Calculated properties

When BaCaTi2O6 (Pm) is calculated with PBEsol, the volume is 12.2 Å³/atom. When YGaS2H2 (Pmm2) is calculated with PET-MAD-S 1.6 (machine-learned potential), the volume is 13.8 Å³/atom. When a sheet of Fe2STe (+2.4% uniaxial strain in its plane, at right angles to a shortest lattice vector) is calculated with PBEsol (remark: doubtful), the transverse strain in the plane is -0.326 %. We ran PBEsol on ordered Cd0.8Hg0.2Se (Imm2) and found that its lowest optical phonon at the zone centre (negative if imaginary) is 23.67 cm⁻¹. When AlGaB2N4 (Amm2) (-2% uniaxial strain along [001]) is calculated with HSE06@PBE, the calculated band gap is 4.45 eV. We ran r²SCAN on SnPbGe2 (Pmm2) (remark: without LO-TO splitting) and found that its top optical phonon is 225 cm-1. When BaS (P63/mmc) (started as wurtzite) is calculated with PBEsol, the energy relative to the rocksalt structure is 128.8 meV/atom. When Zr2FeBiTe2 (P-4m2) ((001) biaxial strain, ε = +1.5%) is calculated with MACE-MPA-0 (machine-learned potential), the volume is 23.3 Å³/atom. We ran LDA on CaZn3O4 (Amm2) ((010) biaxial strain, ε = -1%) and found that its mean electron mass is 0.25 m_e. When HfGeSi2O8 (Pmmm) is calculated with SCAN, the calculated smallest direct gap is 2.246 eV. We ran PBEsol on orthorhombic CaCl2 (Pnnm) and found that its lowest optical phonon at the zone centre (negative if imaginary) is 34.43 cm⁻¹, its mean electronic relative permittivity is 2.874 and its long-wavelength refractive index (mean over directions) is 1.695. Experiment gives it a refractive index of 1.52 (at 589 nm, 298 K). We ran SevenNet-l3i5 (machine-learned potential) on ordered W0.5Mo0.5N (Pmma) (+2% uniaxial deformation along [010]) and found that its energy relative to the unstrained cell is 4.003 meV/atom and its uniaxial stress, positive in tension is 6.067 GPa. We ran LDA on ordered Ga0.25Al0.75N (C2/m) and found that its calculated band gap is 2.78 eV. When Ga0.25Al0.75N (alloy, wurtzite, P63mc) is measured, the band gap is 5.25 eV (film, 300 K, deep-UV photoluminescence). When ZrTa (R-3m) is calculated with r²SCAN+rVV10 (remark: doubtful: it includes the strain energy of another functional's geometry), the energy of formation is 0.26 eV/atom. We ran PBEsol on Li2NaAs (Fm-3m) and found that its energy of formation is -0.63 eV/atom. We ran PBE on Ti6CN5 (C2/m) ((100) biaxial strain, ε = +0.75%) and found that its density of states within about 0.4 eV of the Fermi level is 0.379 states/eV per atom, its energy relative to the unstrained cell is 1.823 meV/atom and its mean in-plane stress, positive in tension is 4.090 GPa.